formula  space group  theory  remark  result  experiment
MnN  P63mc  r2SCAN meta-GGA  the magnetic order is undecided  maximum local magnetic moment 3.00 μB; magnetization 0.00 T; absolute spin polarisation at the Fermi level 0.00 %  MnN (theta-MnN, tetragonally distorted NaCl type, I4/mmm): ordered moment 3.3 μB (for Mn, 300 K, neutron powder diffraction)
SnVO3F  P21  r2SCAN+rVV10  the magnetic order is undecided  maximum local magnetic moment 1.54 μB; magnetization 0.34 T; absolute spin polarisation at the Fermi level 95 %; energy advantage of parallel spin alignment over the best alternative arrangement 0.0 meV per magnetic atom  -